Calculated properties

We ran r2SCAN on a Te atom occupying a Se lattice site (TeSe) (site 3 of 5) in Cd$_3$Hg$_3$SSe$_5$ [P3m1, #156] (1 in 15) and found that its a is 4.345 angstrom, its lattice parameter c is 21.30 angstrom, its average distance from the impurity site to the 4 nearest atoms is 2.805 angstrom and its volume change per atom is 1.102 %. As measured, Re7B3 (P63mc) has a = 7.504 Å (hexagonal). We ran PBEsol on Re7B3 [P63mc] and found that its a is 7.486 angstrom and its lattice parameter c is 4.883 angstrom. When HfTi$_2$VO$_8$ [P2/m, #10] is calculated with PBEsol, the a is 4.617 angstrom, the b is 3.003 angstrom and the lattice parameter c is 9.251 angstrom. When a Sc atom occupying a Nb lattice site (ScNb) in NbSiC$_2$ [P6$_3$mc, #186] (1 in 8) is calculated with PBE, the a is 3.244 angstrom, the lattice parameter c is 10.98 angstrom, the average distance from the impurity site to the 4 nearest atoms is 2.162 angstrom and the volume change per atom is 0.679 %. We ran PBE+D3(BJ) on Mg$_3$FCl$_5$ [P3m1, #156] and found that its a is 3.534 angstrom and its lattice parameter c is 16.59 angstrom. When NbWSe$_4$ [C2/m, #12] is calculated with PBE+D3(BJ), the a is 25.85 angstrom, the b is 3.353 angstrom, the lattice parameter c is 5.803 angstrom, the theoretical density is 8.031 g cm⁻³, the average distance from each atom to its closest neighbor is 2.547 angstrom and the ∠(a, c) of the conventional cell is 102.9 °. When a N atom occupying an O lattice site (NO) in rutile iridium oxide (1 in 16) is calculated with PBEsol, the a is 4.475 angstrom, the lattice parameter c is 3.151 angstrom, the average distance from the impurity site to the 3 nearest atoms is 1.915 angstrom and the volume change per atom is 0.042 %. When ordered Ge$_{0.5}$Si$_{0.5}$O$_2$ [C2, #5] is calculated with PBE, the a is 7.061 angstrom, the b is 7.971 angstrom, the lattice parameter c is 7.090 angstrom and the ∠(a, c) of the conventional cell is 102.0 °. We ran PBE+D3(BJ) on HfPI [P3m1, #156] and found that its a is 3.806 angstrom, its lattice parameter c is 6.253 angstrom, its theoretical density is 7.121 g cm⁻³, its average distance from each atom to its closest neighbor is 2.678 angstrom and its average distance d$_{avg}$ from Hf to the 3 nearest atoms is 2.514 angstrom. We ran PBE on HfMoN2 [P-6m2] and found that its a is 3.639 angstrom, its lattice parameter c is 4.446 angstrom, its theoretical density is 9.851 g cm⁻³, its average distance from each atom to its closest neighbor is 2.101 angstrom and its smallest interatomic separation is 2.101 angstrom. When TiNbO$_4$ [Cmmm, #65] is calculated with LDA, the a is 6.568 angstrom, the b is 6.698 angstrom, the lattice parameter c is 2.934 angstrom, the theoretical density is 5.269 g cm⁻³, the average distance from each atom to its closest neighbor is 1.964 angstrom and the smallest interatomic separation is 1.953 angstrom. When a Ni atom occupying a Rh lattice site (NiRh) (site 2 of 4) in RhCo$_2$ [P3m1, #156] (8.33% Ni) is calculated with PBEsol, the a is 2.564 angstrom, the lattice parameter c is 24.39 angstrom, the average distance from the impurity site to the 12 nearest atoms is 2.579 angstrom and the volume change per atom is -0.718 %. When an Al atom occupying a Zn lattice site (AlZn) in Zn$_2$La [Fd$\bar{3}$m, #227] (25% Al) is calculated with PBE, the a is 8.022 angstrom, the average distance from the impurity site to the 6 nearest atoms is 2.832 angstrom and the volume change per atom is 0.857 %. When Al substituting for Si (site 3 of 3) in Si5C3Ge2 [C2] (6.67% Al) is calculated with PBEsol, the a is 10.48 angstrom, the b is 4.832 angstrom, the lattice parameter c is 7.562 angstrom, the average distance from the impurity site to the 2 nearest atoms is 2.038 angstrom and the volume change per atom is 0.372 %. We ran LDA on a Ti atom occupying an Al lattice site (TiAl) (site 2 of 6) in Al$_3$PAs$_2$ [P3m1, #156] (1 in 18) and found that its a is 3.944 angstrom, its lattice parameter c is 19.39 angstrom, its average distance from the impurity site to the 4 nearest atoms is 2.455 angstrom and its volume change per atom is 0.365 %. We ran PBEsol on MgGaN [P4/nmm] and found that its a is 3.167 angstrom, its lattice parameter c is 7.451 angstrom, its theoretical density is 4.801 g cm⁻³, its average distance from each atom to its closest neighbor is 1.952 angstrom and its smallest interatomic separation is 1.857 angstrom. When a Zr atom occupying a Ti lattice site (ZrTi) in TiNbC$_2$ [R$\bar{3}$m, #166] (1 in 7) is calculated with r2SCAN, the a is 3.140 angstrom, the lattice parameter c is 15.37 angstrom, the average distance from the impurity site to the 6 nearest atoms is 2.265 angstrom and the volume change per atom is 1.982 %. We ran PBEsol on YScIn$_2$Al$_2$N$_6$ [P3m1, #156] and found that its a is 3.175 angstrom and its lattice parameter c is 15.39 angstrom. When In3PAs2 [Imm2] is calculated with LDA, the a is 4.208 angstrom, the b is 12.62 angstrom, the lattice parameter c is 5.943 angstrom, the theoretical density is 5.527 g cm⁻³, the average distance from each atom to its closest neighbor is 2.549 angstrom and the smallest interatomic separation is 2.522 angstrom. Experimentally, CsGaS2 (C2/c) has a = 7.388, b = 12.128, c = 5.899 Å (monoclinic KFeS2 type, chains, single crystal, 293 K, single-crystal XRD, on the paper's own axes). When CsGaS$_2$-mC16 is calculated with PBE, the a is 7.741 angstrom, the b is 12.40 angstrom, the lattice parameter c is 6.008 angstrom, the theoretical density is 3.332 g cm⁻³, the average distance from each atom to its closest neighbor is 2.676 angstrom and the ∠(a, c) of the conventional cell is 112.9 °. Experiment gives LiZnP (F-43m) a = 5.765 Å. When half-Heusler lithium zinc phosphide is calculated with r2SCAN, the a is 5.703 angstrom. We ran PBE+D3(BJ) on ordered SnS$_{0.25}$Se$_{1.75}$ [Pm, #6] and found that its a is 8.914 angstrom, its b is 3.823 angstrom, its lattice parameter c is 8.926 angstrom, its theoretical density is 5.812 g cm⁻³, its average distance from each atom to its closest neighbor is 2.691 angstrom and its ∠(a, c) of the conventional cell is 95.58 °. When a Pd atom occupying a Rh lattice site (PdRh) in RhPt$_2$ [P$\bar{3}$m1, #164] (under +1.5% of biaxial strain in the (0001) plane ({111} on the underlying cubic axes), 1 in 9) is calculated with PBE, the a is 2.819 angstrom, the lattice parameter c is 6.701 angstrom, the average distance from the impurity site to the 12 nearest atoms is 2.794 angstrom and the volume change per atom is 0.215 %. We ran PBE on ordered Hf$_{0.5}$Zr$_{0.5}$O$_2$ [P2$_1$/c, #14] and found that its a is 5.860 angstrom, its b is 4.882 angstrom, its lattice parameter c is 5.859 angstrom, its theoretical density is 7.168 g cm⁻³, its average distance from each atom to its closest neighbor is 2.097 angstrom and its ∠(a, c) of the conventional cell is 112.7 °.